First-principles data

Pt7AuSn [Imm2, orthorhombic]
functional: DFT-PBEsol
theoretical density: 19.80 g/cc
⟨d_NN⟩: 2.780 Å
lattice parameter a: 3.974 Å
b: 8.434 Å
c-axis length: 8.415 Å
avg. NN distance at the Au site (12 neighbors): 2.819 Å

Ni2Pd8Ga [C2/m, monoclinic], ferromagnetic (110) planes stacked antiferromagnetically
functional: DFT-PBEsol
theoretical density: 11.38 g/cc
⟨d_NN⟩: 2.609 Å

Hf3SeTe5 [P3m1, trigonal]
functional: rev-vdW-DF2
theoretical density: 7.959 g/cc
⟨d_NN⟩: 2.837 Å
lattice parameter a: 3.894 Å
c-axis length: 19.89 Å
avg. NN distance at the Hf site (6 neighbors): 2.849 Å

OsSnPb [Ima2]
functional: DFT-PBEsol
theoretical density: 13.95 g/cc
⟨d_NN⟩: 2.820 Å
lattice parameter a: 5.695 Å
b: 6.580 Å
c-axis length: 6.557 Å
avg. NN distance at the Os site (10 neighbors): 2.849 Å

Sn5Si4C3 [Pm]
functional: DFT-r2SCAN
theoretical density: 5.058 g/cc
⟨d_NN⟩: 2.075 Å
lattice parameter a: 6.822 Å
b: 3.815 Å
c-axis length: 9.357 Å
angle between the a and c axes of the conventional cell: 90.74 °

B2 ReAl
functional: DFT-r2SCAN
theoretical density: 12.59 g/cc
⟨d_NN⟩: 2.634 Å
lattice parameter a: 3.041 Å
avg. NN distance at the Re site (8 neighbors): 2.634 Å

TaNb2W4Ti [R-3m, rhombohedral]
functional: DFT-r2SCAN
theoretical density: 14.39 g/cc
⟨d_NN⟩: 2.747 Å
lattice parameter a: 4.528 Å
c-axis length: 22.42 Å
avg. NN distance at the Ti site (8 neighbors): 2.783 Å

HgMg2Te3 [Imm2]
functional: DFT-PBEsol
theoretical density: 5.178 g/cc
⟨d_NN⟩: 2.793 Å
lattice parameter a: 4.592 Å
b: 13.71 Å
c-axis length: 6.440 Å
avg. NN distance at the Mg site (4 neighbors): 2.787 Å

La3Au2 [R-3c]
functional: DFT-r2SCAN
theoretical density: 8.982 g/cc
⟨d_NN⟩: 2.972 Å
lattice parameter a: 8.391 Å
c-axis length: 14.75 Å
shortest interatomic distance involving Au: 2.884 Å

AuAs3O6 [P2/m, monoclinic]
functional: DFT-PBEsol
theoretical density: 6.558 g/cc
⟨d_NN⟩: 1.997 Å
lattice parameter a: 3.922 Å
b: 5.182 Å
c-axis length: 6.552 Å
angle between the a and c axes of the conventional cell: 100.1 °

LuOH [F-43m, cubic]
functional: DFT-PBEsol
theoretical density: 9.468 g/cc
⟨d_NN⟩: 2.220 Å
lattice parameter a: 5.126 Å
avg. NN distance at the Lu site (8 neighbors): 2.220 Å
experiment: a = 5.172 Å (X-ray powder diffraction)

rock-salt dipotassium disulfide
functional: DFT-r2SCAN
theoretical density: 1.803 g/cc
⟨d_NN⟩: 3.200 Å
lattice parameter a: 6.400 Å
shortest interatomic distance involving K: 3.200 Å
experiment: KS (P-62m): density = 1.97 g/cm³

Zn6CTeCl6 [P4/mmm, tetragonal]
functional: DFT-r2SCAN
theoretical density: 4.570 g/cc
⟨d_NN⟩: 2.429 Å
lattice parameter a: 5.107 Å
c-axis length: 10.37 Å
mean first-shell distance ⟨R⟩ for the Zn site: 2.519 Å

Ba2CoOsO6 [Fm-3m, cubic]
functional: DFT-PBEsol
remark: not the ground state
theoretical density: 8.152 g/cc
⟨d_NN⟩: 2.120 Å
lattice parameter a: 7.963 Å
avg. NN distance at the Ba site (12 neighbors): 2.816 Å

Cs2TeO2F4 [I4/mmm, tetragonal]
functional: DFT-r2SCAN
theoretical density: 4.289 g/cc
⟨d_NN⟩: 2.181 Å
lattice parameter a: 6.266 Å
c-axis length: 9.889 Å
avg. NN distance at the Cs site (8 neighbors): 3.267 Å

NaPtO6I [P312]
functional: DFT-PBEsol
theoretical density: 6.120 g/cc
⟨d_NN⟩: 1.992 Å
lattice parameter a: 5.180 Å
c-axis length: 5.150 Å
avg. NN distance at the Na site (6 neighbors): 2.419 Å

Ge4S5Te3 [P3m1, trigonal]
functional: r2SCAN+D3(BJ)
theoretical density: 5.143 g/cc
⟨d_NN⟩: 2.561 Å
lattice parameter a: 3.498 Å
c-axis length: 25.41 Å
avg. NN distance at the Ge site (6 neighbors): 2.585 Å

germanium tetrafluoride [C2/c, monoclinic]
functional: HSE06+D3
theoretical density: 3.149 g/cc
⟨d_NN⟩: 1.690 Å
angle between the a and c axes of the conventional cell: 117.0 °
avg. NN distance at the Ge site (4 neighbors): 1.690 Å
experiment: GeF4 (I-43m): density = 3.148 g/cm³ (solid)

ZnNiO2 [Pmmm, orthorhombic]
functional: DFT-HSE06
theoretical density: 6.875 g/cc
⟨d_NN⟩: 2.112 Å
lattice parameter a: 2.986 Å
b: 2.989 Å
c-axis length: 4.224 Å
avg. NN distance at the Zn site (6 neighbors): 2.112 Å

CsKZn2Bi2 [P-3m1]
functional: DFT-PBEsol
theoretical density: 5.638 g/cc
⟨d_NN⟩: 3.086 Å
lattice parameter a: 4.671 Å
c-axis length: 11.23 Å
avg. NN distance at the Bi site (3 neighbors): 2.699 Å

TiNiSi2 [Cmcm, orthorhombic]
functional: DFT-r2SCAN
theoretical density: 4.990 g/cc
⟨d_NN⟩: 2.309 Å
lattice parameter a: 3.477 Å
b: 16.88 Å
c-axis length: 3.691 Å
avg. NN distance at the Ti site (14 neighbors): 2.921 Å

MgZnMo2P4 [P-3m1, trigonal]
functional: DFT-r2SCAN
theoretical density: 5.290 g/cc
⟨d_NN⟩: 2.494 Å
lattice parameter a: 3.435 Å
c-axis length: 12.46 Å
avg. NN distance at the P site (6 neighbors): 2.523 Å

Ta4CO2N [P4/mmm, tetragonal]
functional: DFT-r2SCAN
theoretical density: 14.05 g/cc
⟨d_NN⟩: 2.163 Å
lattice parameter a: 2.969 Å
c-axis length: 20.96 Å
avg. NN distance at the Ta site (6 neighbors): 2.314 Å

Ta4CoFe3 [P4/mmm, tetragonal]
functional: DFT-r2SCAN
theoretical density: 13.73 g/cc
⟨d_NN⟩: 2.650 Å
lattice parameter a: 4.330 Å
c-axis length: 6.130 Å
avg. NN distance at the Co site (8 neighbors): 2.657 Å